DFT results

Q: What does PBEsol give for monoclinic Rh-Al compound RhAl in P2/m?
A: The volume is 14 A^3/atom.

Q: What does PET-MAD-S 1.6 (machine-learned potential) give for sphalerite (ZnS)?
A: The volume is 20 A^3/atom.
In experiments on it, the volume is 19.84 Å³/atom (diffraction).

Task: estimate the r2SCAN+SOC result for tetragonal Ti-Rh-Al compound TiRh4Al3 in I4/mmm.
Answer: volume 14 A^3/atom

Q: What does SevenNet-0 (machine-learned potential) give for rhombohedral ordered GaP0.6Sb0.4 in R3m (+1.6% [11-20] uniaxial strain)?
A: The volume is 24 A^3/atom.

Task: estimate the PBEsol result for monoclinic ordered In0.5Ga0.5As in Cm ((001) biaxial strain, ε = +1.5%).
Answer: volume 26 A^3/atom

Q: What does HSE06 give for orthorhombic La-Ir-Ni compound La2Ir2Ni in Immm ((001) biaxial strain, ε = +3%)?
A: The volume is 22 A^3/atom.

Task: estimate the PBEsol result for hexagonal Al4SiC4 (+2% [1-100] uniaxial strain).
Answer: volume 11 A^3/atom
Experiment gives unstrained Al4SiC4 (P63mc) a volume of 11.20 Å³/atom (298 K, diffraction).

Q: What does MACE-MPA-0+D3(BJ) (machine-learned potential) give for orthorhombic Sc2Se2Te in Immm (under 4 GPa pressure)?
A: The volume is 23 A^3/atom.

Q: What does rigid-ion Morse (force field) give for tetragonal ordered Mg0.5Zn0.5O in P4/mmm (superlattice with 1/1 periodicity)?
A: The volume is 9 A^3/atom.

Q: What does LDA give for trigonal Pb3S2Se in P-3m1?
A: The volume is 26 A^3/atom.

Task: estimate the r2SCAN+D3(BJ) result for 2H-NbSe2 in P63/mmc ((0001) biaxial strain, ε = +1.5%).
Answer: volume 23 A^3/atom
As measured, unstrained NbSe2 (P63/mmc) has a volume of 21.44 Å³/atom (diffraction).

Task: estimate the r2SCAN+SOC result for rhombohedral lanthanum rhodium germanide La2Rh3Ge in R-3m.
Answer: volume 19 A^3/atom

Q: What does PET-OMAD-S (machine-learned potential) give for tetragonal Zr-Nb-Pd compound Zr2Nb2Pd in I4/mmm?
A: The volume is 19 A^3/atom.

Task: estimate the r2SCAN+rVV10 result for orthorhombic AlGa3P2Sb2 in Cmm2 (+3% [001] uniaxial strain).
Answer: volume 24 A^3/atom

Task: estimate the PBEsol result for rhombohedral calcium lutetium sulfide CaLuS2 in R-3m.
Answer: volume 20 A^3/atom

Task: estimate the HSE06 result for tetragonal Pt-Au-Cu compound Pt2AuCu5 in I4/mmm.
Answer: volume 14 A^3/atom

Task: estimate the PET-OMat-S (machine-learned potential) result for SrHgSn in P63mc.
Answer: volume 30 A^3/atom

Task: estimate the WC result for orthorhombic Mg2Cd2S3Se in Pmm2.
Answer: volume 24 A^3/atom

Task: estimate the rVV10 result for rhombohedral Ge3SeS5 in R3.
Answer: volume 21 A^3/atom

Q: What does MS0 give for rhombohedral calcium titanium antimonide CaTiSb2 in R3m?
A: The volume is 27 A^3/atom.

Task: estimate the r²SCAN result for high-temperature LaBO3.
Answer: volume 13 A^3/atom
Experimentally, it has a volume of 12.86 Å³/atom (diffraction).

Task: estimate the LDA result for L12 Rh3Ta (-1.2% [001] uniaxial strain).
Answer: volume 14 A^3/atom
Experiment gives unstrained Rh3Ta (Pm-3m) a volume of 14.38 Å³/atom (diffraction).

Task: estimate the PBEsol result for trigonal WTaSiC3 in P3m1.
Answer: volume 12 A^3/atom

Q: What does LDA give for cubic thallium rubidium selenide TlRbSe in F-43m?
A: The volume is 36 A^3/atom.